Computed values

At the PW91 level, a two-dimensional (2D) nanosheet of AlB2N3 shows a theoretical E_gap of 3.84 eV. According to PBEsol, Al5InN6 in P31m has a theoretical E_gap of 3.01 eV. At the GW (G0W0 from PBEsol) level, SnGeSi2O8 in P-1 shows a theoretical E_gap of 4.71 eV. According to vdW-DF-cx, YScN2 in P4/nmm (remark: doubtful: the gap is so narrow that the bands may be crossed or inverted) has a theoretical E_gap of 0.06 eV. At the rSCAN level, a (001) thin film of TiRuGe (slab thickness of about 12 Å, indexed in the ordered cell, Ti atoms nearest the surface replaced with W) shows a theoretical E_gap of 0.00 eV. According to r²SCAN, ZrOS (zirconium oxysulfide) in P3m1 has a theoretical E_gap of 2.02 eV. At the HSE06@PBE level, the (0001) facet of β-silicon nitride (slab thickness = 7.3 Å) shows a theoretical E_gap of 3.26 eV. Measurements on bulk Si3N4 (amorphous) find a band gap of 5.0 eV (stoichiometric). According to HSE06, the (110) facet of zinc-blende SiGe in F-43m (11.9 Å film with H-terminated surfaces) has a theoretical E_gap of 1.65 eV. As measured, Si0.5Ge0.5 (alloy, amorphous) has an optical gap of 1.43 eV (film, hydrogenated a-Si,Ge:H, about 50 at.% Ge, magnetron sputtered, Tauc plot). According to r²SCAN, TiSnSe4 in Pmn21 has a theoretical E_gap of 0.00 eV. At the LDA (VWN)+SOC level, a two-dimensional (2D) nanosheet of 1T-titanium diselenide (layer number N = 1) shows a theoretical E_gap of 0.00 eV. Measurements on TiSe2 (single layer, (1x1) normal phase, P-3m1) find a band gap of 0.1 eV (monolayer, film, 300 K, ARPES). According to GLLB-SC, vacancy-ordered double perovskite cesium tellurium iodide has a theoretical E_gap of 2.40 eV. When it is measured, the optical gap is 1.59 eV (approximate, UV-visible diffuse reflectance). At the HSE06@PBE level, AlInGa4As6 in Cm shows a theoretical E_gap of 1.26 eV. At the LDA level, OsFe3C4 in R3 shows a theoretical E_gap of 0.17 eV. According to revTPSS, Ag4WO4 in I4/mmm has a theoretical E_gap of 1.00 eV. At the GW (G0W0 from PBE) level, antifluorite potassium hexachloroplatinate in Fm-3m shows a theoretical E_gap of 4.01 eV. According to PBE, SnSi3O8 in Cmmm has a theoretical E_gap of 3.22 eV.